r²SCAN run on barium magnesium silicide (BaMg4Si3) (P4/mmm) finished: cell volume per atom = 23 Å³/atom [lab value: volume 22.90 Å³/atom (293 K, diffraction)]
r²SCAN run on Ti-Re-Al compound Ti4Re3Al (Im-3m) finished: cell volume per atom = 15 Å³/atom
r²SCAN run on Nb2AsN (P63/mmc) finished: cell volume per atom = 14 Å³/atom
r2SCAN with spin-orbit coupling run on Bi2InPSe3 (P3m1) finished: spin splitting at the top of the valence band with the r2SCAN meta-GGA = 147 meV, r²SCAN spin-splitting energy ΔE at the CBM = 316 meV, Rashba parameter at the conduction band minimum (r2SCAN) = 2.69 eV Å, fraction of the CBM spin texture along a single axis (r2SCAN) = 50 %, r2SCAN overall share of conduction-band-edge spins along a single axis = 50 %
r2SCAN+rVV10 run on mercury tantalum sulfide (HgTaS2) (Pbcm) finished: second-largest principal plasma energy ħω_p as a fraction of the largest = 0.59
DD-r2SCANH with spin-orbit coupling run on ordered Mg0.25Hg0.5Zn0.25S (P-4m2) finished: DD-r²SCANH Eg(min. direct) − Eg(fundamental) = 0.00 eV
GW (G₀W₀@r2SCAN) run on SrGa2As2O7 (R32) finished: calculated VBM–CBM gap = 6.7 eV
r2SCAN, for the best-conducting or the mean polarisation run on Ca-Pt-Sn compound CaPtSn (Pnma) finished: energy of the lowest-lying plasmon mode for the most conducting or the mean polarization = 12.98 eV